| formula | symmetry | system | experimental value | method | cell volume per atom [Å³ per atom] |
|---|---|---|---|---|---|
| Fe2MnSi | Fm-3m | -1.5% biaxial strain in the (001) plane | unstrained Fe2MnSi (Fm-3m): volume = 10.92 Å³/atom (diffraction) | MS-B86bl | 10.7 |